{"compound": "KRbAl2Si2", "space_group": "P4mm, tetragonal", "method": "r²SCAN", "mean atomic volume [A^3/atom]": 26.2}
{"compound": "Cu2ZnSiS4", "space_group": "Pmn2_1, orthorhombic", "system": "under biaxial strain of -0.75% in the (001) plane", "method": "GGA-PBEsol", "E_strain [meV atom⁻¹]": 1.080, "mean in-plane normal stress in the tension-positive convention [GPa]": -1.321}
{"compound": "Zr2NbCN", "space_group": "C2", "method": "r²SCAN+SOC", "mean density of states in a window of roughly ±0.2 eV centred on EF [states/eV per atom]": 0.344}
{"compound": "Be5Pt", "space_group": "F-43m, cubic", "system": "under biaxial strain of -1.2% in the (001) plane", "method": "LDA", "remark": "doubtful: the gap is so narrow that the bands may be crossed or inverted", "theoretical minimum direct band gap [eV]": 0.752}
{"compound": "HfSn2S4Se2", "space_group": "Cm, monoclinic", "system": "under biaxial strain of +2.4% in the (001) plane", "method": "r²SCAN+D3(BJ)", "E_strain [meV atom⁻¹]": 12.02, "mean in-plane normal stress in the tension-positive convention [GPa]": 3.218}
{"compound": "NiCuAg3", "space_group": "Cm, monoclinic", "system": "at 4 GPa", "method": "r²SCAN", "mean atomic volume [A^3/atom]": 14.3}
{"compound": "InGa5N6", "space_group": "P3m1", "method": "MACE-MPA-0+D3(BJ) (machine-learned potential)", "lowest zone-centre optic mode frequency (negative when imaginary) [1/cm]": 59.32}
{"compound": "BaIrNiCu", "space_group": "R3m, rhombohedral", "method": "HSE12+SOC", "mean atomic volume [A^3/atom]": 20.9}
{"compound": "Rb2LaBiTe4", "space_group": "P2/m", "system": "on the lattice of Cs2LaBiTe4", "method": "HSE", "theoretical VBM–CBM gap [eV]": 2.01}
{"compound": "W5Ru", "space_group": "Cmmm, orthorhombic", "method": "TPSS", "mean density of states in a window of roughly ±0.2 eV centred on EF [states/eV per atom]": 0.866}
{"compound": "TaPbSe2", "space_group": "P-6m2, hexagonal", "method": "r²SCAN", "mean density of states in a window of roughly ±0.4 eV centred on EF [states/eV per atom]": 0.403, "highest Γ-point phonon frequency of the simulation cell [1/cm]": 275.0}
{"compound": "CaIr2BP", "space_group": "I4mm, tetragonal", "method": "GGA-PBEsol", "bulk modulus B0 [GPa]": 111}
{"compound": "InAl4N5", "space_group": "I-4", "method": "HSE", "theoretical VBM–CBM gap [eV]": 4.13, "experiment": "Al0.8In0.2N (alloy, P63mc): band gap = 4.44 eV (film, in the basal plane, 300 K, spectroscopic ellipsometry)"}
{"compound": "AgAuIn2", "space_group": "P-3m1", "method": "r²SCAN", "mean density of states in a window of roughly ±0.2 eV centred on EF [states/eV per atom]": 0.401, "average vF [10⁵ m/s]": 10.61, "polarization-averaged intraband plasma energy [eV]": 7.894, "ab-plane unscreened plasma frequency [eV]": 8.244, "unscreened plasma frequency along c [eV]": 7.143, "directionally averaged resistivity–mean free path product [10⁻¹⁶ Ω m²]": 9.404}
{"compound": "Sr2BaBN3", "space_group": "P4/mmm, tetragonal", "method": "r²SCAN", "remark": "doubtful", "directionally averaged hole effective mass (harmonic mean) [m_e]": 0.767}
{"compound": "Ba8Sb3P", "space_group": "Amm2", "method": "PET-MAD-S 1.6 (machine-learned potential)", "highest Γ-point phonon frequency of the simulation cell [1/cm]": 168.2}